According to PBE, hexagonal Hf3Cr2In3 [P63/mcm] has a formation energy per atom of 0.08 eV atom⁻¹. According to PET-MAD-S 1.6+D3(BJ) (machine-learned potential), beta-SiBr4 (uniaxially strained by -0.75% along [001]) has a strain energy per atom of 0.060 meV per atom and an axial stress under uniaxial loading (tensile positive) of -0.080 GPa. At the PET-MAD-S 1.6 (machine-learned potential) level, rhombohedral NaAlSSe [R3m] shows an elastic stiffness coefficient c44 of 4.91 GPa and a Voigt-Reuss-Hill Poisson ratio ν_VRH of 0.346. At the LDA level, hexagonal NbMo2CN2 [P-6m2] (under biaxial strain of +0.5% in the (11-20) plane) shows a DOS within ~0.2 eV of EF of 0.292 states/eV per atom. At the r2SCAN+D3(BJ) level, ZrTiI8 [C2] shows a volume of 39.3 Å3/atom. At the BLYP level, hexagonal BaSr2Cl6 [P-6] (under biaxial strain of -4.5% in the (0001) plane) (remark: doubtful) shows a harmonic mean of the directional hole effective masses of 1.311 m_0. At the LDA level, cubic Sn [Pm-3m] (initial structure: R-3m) shows a DOS within ~0.4 eV of EF of 0.586 states/eV per atom. According to r2SCAN, orthorhombic AgCuSn8 [C222] has a DOS within ~0.2 eV of EF of 0.439 states/eV per atom. At the PET-OMat-S (machine-learned potential) level, L12 Zr3Al shows a formation energy per atom of -0.30 eV atom⁻¹. According to PBE, orthorhombic InB3Sb4 [Pmm2] has a volume of 21.9 Å3/atom. At the PBEsol level, hexagonal ordered K0.5Li0.5Te [P63/mmc] (pressurized to 1.5 GPa) shows a wavenumber of the lowest-lying optical phonon at the Brillouin zone centre (negative if imaginary) of -38.06 cm^-1. According to optB86b-vdW, Co4GePt [P-6m2] (on the lattice of Co4GeSi) has a DOS within ~0.2 eV of EF of 1.189 states/eV per atom, a spin polarization ratio near the Fermi energy of -46.22 % and a largest atomic spin magnetic moment of 1.400 Bohr magnetons. At the PBEsol level, Bi2Se3 [R-3m] shows a volume of 26.5 Å3/atom. In experiments on Bi2Se3 (R-3m), the volume is 28.38 Å³/atom (diffraction). According to r2SCAN, monoclinic ordered Ga0.75In0.25N [Cm] has a volume of 12.4 Å3/atom. At the rev-vdW-DF2 level, purple plague (AuAl2) [Fm-3m] (at 4 GPa) shows a DOS within ~0.2 eV of EF of 0.301 states/eV per atom and an average band velocity magnitude at EF of 10.89 10⁵ m/s. According to r2SCAN, orthorhombic In6P5As [C222] (under biaxial strain of -1.2% in the (001) plane) has a volume of 25.9 Å3/atom.